HSE06 run on tetragonal KNaO in P4/nmm finished: calculated bandgap = 3.75 eV
HSE06 run on tetragonal GaTaO4 (gallium tantalate) in I41md finished: calculated bandgap = 4.05 eV [lab value: GaTaO4 (P2/c): band gap = 4.61 eV (powder, diffuse reflectance)]
r2SCAN+U+rVV10 run on tetragonal CrThO4 in I41/amd finished: calculated bandgap = 1.57 eV
HSE06 run on trigonal BaAs2O6 in P-31m finished: calculated bandgap = 5.53 eV
HSE06 run on tetragonal BaAg2As4 in I4/mmm finished: calculated bandgap = 0.00 eV
HSE06 run on monoclinic Ra2BiPaO6 in C2/m finished: calculated bandgap = 4.00 eV
DD-r2SCANH with spin-orbit coupling run on rhombohedral TlPt2S3 in R-3m finished: calculated bandgap = 1.32 eV
HSE06 run on tetragonal Zn3MoN4 in I-42m finished: calculated bandgap = 2.81 eV
HSE06 run on monoclinic KLiSi2O5 in P21 finished: calculated bandgap = 6.72 eV
HSE06 run on monoclinic PdSO4 (palladium(II) sulfate) in C2/c finished: calculated bandgap = 3.23 eV
r2SCAN run on Lu2YFe3Al3 in Imma finished: calculated bandgap = 0.00 eV
HSE06 run on monoclinic Lu2Hf3O9 in Cm finished: calculated bandgap = 5.43 eV